Calculated properties

Q: What does PET-MAD-S 1.6 (machine-learned potential) give for tetragonal Al2NP (P4/mmm) (remark: without LO-TO splitting)?
A: The maximum zone-center phonon frequency (no LO-TO splitting) is 585 cm⁻¹.

Q: What does PET-MAD-S 1.6 (machine-learned potential) give for γ-CuTi (P4/nmm) (6 GPa) (remark: without LO-TO splitting)?
A: The maximum zone-center phonon frequency (no LO-TO splitting) is 322 cm⁻¹.

Task: estimate the GGA-PBEsol result for L12 NbRu3 (Pm-3m) (-0.8% biaxial strain in the (001) plane) (remark: without LO-TO splitting).
Answer: maximum zone-center phonon frequency (no LO-TO splitting) 216 cm⁻¹

In the lab, NbC (Fm-3m) shows a zone-centre TO phonon of 17 THz (zone-centre optical mode, TO and LO not distinguished).
Task: estimate the MACE-MPA-0 (machine-learned potential) result for rock-salt NbC (Fm-3m) (remark: without LO-TO splitting).
Answer: maximum zone-center phonon frequency (no LO-TO splitting) 429 cm⁻¹

Q: What does GGA-PBE give for ScInN2 (R-3m) (+3% uniaxial strain along [0001]) (remark: without LO-TO splitting)?
A: The maximum zone-center phonon frequency (no LO-TO splitting) is 550 cm⁻¹.

Task: estimate the SevenNet-0+D3(BJ) (machine-learned potential) result for trigonal SnTiS4 (P-3m1) (remark: without LO-TO splitting).
Answer: maximum zone-center phonon frequency (no LO-TO splitting) 337 cm⁻¹

Task: estimate the PET-OMAD-S (machine-learned potential) result for Mo3InS3 (P63/m) (remark: without LO-TO splitting).
Answer: maximum zone-center phonon frequency (no LO-TO splitting) 358 cm⁻¹

In experiments on SiC (F-43m), the highest zone-centre phonon is 797.5 cm⁻¹ (3C (zinc blende), 292 K, FTIR reflectance).
Q: What does SevenNet-l3i5 (machine-learned potential) give for 3C-SiC (remark: without LO-TO splitting)?
A: The maximum zone-center phonon frequency (no LO-TO splitting) is 694 cm⁻¹.

Q: What does MACE-MPA-0 (machine-learned potential) give for rhombohedral TiMg2SiO6 (R3) (remark: without LO-TO splitting)?
A: The maximum zone-center phonon frequency (no LO-TO splitting) is 718 cm⁻¹.

Q: What does CHGNet 0.3.0 (machine-learned potential) give for orthorhombic WK2OF4 (Cmcm) (remark: without LO-TO splitting)?
A: The maximum zone-center phonon frequency (no LO-TO splitting) is 744 cm⁻¹.

Q: What does EAM (force field) give for trigonal NiCo8Fe (P3m1) (remark: without LO-TO splitting)?
A: The maximum zone-center phonon frequency (no LO-TO splitting) is 317 cm⁻¹.

Experiment gives unstrained ZnTe (zinc blende, F-43m) a highest zone-centre phonon of 177 cm⁻¹ (single crystal, 300 K, off-resonance Raman).
Q: What does GGA-PBE give for ZnTe (biaxially strained by -1.2% in the (001) plane) (remark: without LO-TO splitting)?
A: The maximum zone-center phonon frequency (no LO-TO splitting) is 172 cm⁻¹.

Task: estimate the DFT-LDA result for hexagonal NbZrN2 (P-6m2) (remark: without LO-TO splitting).
Answer: maximum zone-center phonon frequency (no LO-TO splitting) 667 cm⁻¹

Q: What does Tersoff (force field) give for Ge3Si (C2/m) (remark: without LO-TO splitting)?
A: The maximum zone-center phonon frequency (no LO-TO splitting) is 485 cm⁻¹.

Task: estimate the PBE+D3(BJ) result for rhombohedral NiBr2 (R-3m) (biaxially strained by +2.4% in the (0001) plane) (remark: without LO-TO splitting).
Answer: maximum zone-center phonon frequency (no LO-TO splitting) 196 cm⁻¹

Task: estimate the SevenNet-0 (machine-learned potential) result for rhombohedral HgPbSeTe (R3m) (remark: without LO-TO splitting).
Answer: maximum zone-center phonon frequency (no LO-TO splitting) 132 cm⁻¹